Computed values

[G0W0 with the Wannier-Mott model (from r2SCAN)] Ba2YGaTe5 (space group Cmc21) (remark: with the binding by the Wannier-Mott model): calculated optical gap by G0W0 and the Bethe-Salpeter equation = 1.52 eV, energy of the lowest direct exciton by G0W0 and the Bethe-Salpeter equation = 1.52 eV [experiment: band gap = 1.08 eV (powder, diffuse reflectance)]
[G0W0 with the Bethe-Salpeter equation (from r2SCAN)] Si2O3F2 (space group P321) (remark: estimated for the indirect exciton, with the direct one at 9.32 eV): calculated optical gap by G0W0 and the Bethe-Salpeter equation = 9.09 eV
[G0W0 with the Bethe-Salpeter equation (from r2SCAN)] Ba2PdTeO6 (space group I4/m) (remark: estimated for the indirect exciton, with the direct one at 1.48 eV): calculated optical gap by G0W0 and the Bethe-Salpeter equation = 1.33 eV
[G0W0 with the Bethe-Salpeter equation (from r2SCAN)] BeB2O4 (space group Pna21) (remark: estimated for the indirect exciton, with the direct one at 10.73 eV): calculated optical gap by G0W0 and the Bethe-Salpeter equation = 10.63 eV
[G0W0 with the Bethe-Salpeter equation (from r2SCAN)] Zn7Be5Si6O24 (space group P1): calculated optical gap by G0W0 and the Bethe-Salpeter equation = 6.22 eV, energy of the lowest direct exciton by G0W0 and the Bethe-Salpeter equation = 6.23 eV